Computed values

crystal  space group  system  expt.  theory  remark  result
perovskite rubidium manganese fluoride  Pm3̄m  -  -  TPSS  -  largest on-site spin moment 4.539 Bohr magnetons
hexagonal CsFeGeO₄  P6₃  -  -  PBE+U  -  largest on-site spin moment 4.230 Bohr magnetons
trigonal CaMn₂Sb₂  P3̄m1  at 4 gigapascals  CaMn2Sb2 (P-3m1) at ambient pressure: ordered moment = 3.4 μB (for Mn, neutron diffraction)  HSEsol  -  largest on-site spin moment 4.215 Bohr magnetons
monoclinic GaVS₂Se₂  Pm  [001]–[010] shear strain: +1.2%  -  LDA  doubtful  largest on-site spin moment 0.000 Bohr magnetons
rhombohedral Mn₃Ni₄AgO₁₂  R3̄  -  -  PBE+U  -  largest on-site spin moment 3.500 Bohr magnetons
cubic MnZn₄  Im3̄m  ε_[001] = -1%, uniaxial  -  GGA-PBE  not the ground state  largest on-site spin moment 2.831 Bohr magnetons; energy relative to the unstrained structure -0.246 meV per atom; tension-positive uniaxial stress 0.081 GPa
cubic GaMn  Pm3̄m  -  -  GGA-PBE  not the ground state  largest on-site spin moment 3.087 Bohr magnetons
Gd3Ga2Al10  Imm2  -  -  PBE+U  -  largest on-site spin moment 6.950 Bohr magnetons
hexagonal CuZnO₂  P6̄m2  -  -  r²SCAN  doubtful  largest on-site spin moment 0.625 Bohr magnetons
tetragonal BiCrMoO₆  P4₂nm  -  -  PBE+U  -  largest on-site spin moment 2.930 Bohr magnetons
rhombohedral NiPtF₆  R3̄  biaxially strained by +1.5% in the (0001) plane  -  LDA  -  largest on-site spin moment 1.537 Bohr magnetons; energy relative to the unstrained structure 0.685 meV per atom; average of the two in-plane principal stresses (tension taken as positive) 0.872 GPa
MnTiCl6  -  sheet, +1.2% biaxial strain in its plane  -  PBE+D2  -  largest on-site spin moment 4.219 Bohr magnetons
cubic calcium ruthenium trioxide  -  cell parameters taken from SrRuO₃  -  GGA-PBE  doubtful  largest on-site spin moment 1.397 Bohr magnetons
hexagonal Mn₄SiO₇  P6₃  -  -  PBE+U  -  largest on-site spin moment 4.600 Bohr magnetons
orthorhombic Na₂FeO₃  Cmc2₁  biaxially strained by +1% in the (001) plane  -  PBE0  -  largest on-site spin moment 3.289 Bohr magnetons
MnSnO4  Cmmm  -  -  r²SCAN  -  largest on-site spin moment 2.832 Bohr magnetons
Cs4MnAs2Cl12  R-3m  -  -  LDA  -  largest on-site spin moment 4.628 Bohr magnetons
triclinic Ni₃Ta₂O₈  P1̄  -  -  PBE+U  -  largest on-site spin moment 1.800 Bohr magnetons
tetragonal CdNi₂O₄  I4₁/amd  -  -  r²SCAN  -  largest on-site spin moment 0.930 Bohr magnetons
rhombohedral manganese sulfide  R3̄m  biaxially strained by +1.5% in the (101̄0) plane  unstrained MnS (α, Fm-3m): ordered moment = 5 μB (for Mn, low temperature, neutron diffraction)  GGA-PBEsol  -  largest on-site spin moment 4.068 Bohr magnetons; energy relative to the unstrained structure 3.180 meV per atom; average of the two in-plane principal stresses (tension taken as positive) 2.244 GPa
monoclinic VBi₂FeO₆  C2/c  -  -  PBE+U  -  largest on-site spin moment 3.720 Bohr magnetons
Mn2HgTe3  I-4m2  spins alternating (100) planes  -  HSEsol  -  largest on-site spin moment 4.418 Bohr magnetons
monoclinic Y₂MnFeO₆  P2₁/c  -  -  PBE+U  -  largest on-site spin moment 4.240 Bohr magnetons
tetragonal La₂FeAlO₆  P4/mmm  -  -  GGA-PBEsol  doubtful  largest on-site spin moment 2.094 Bohr magnetons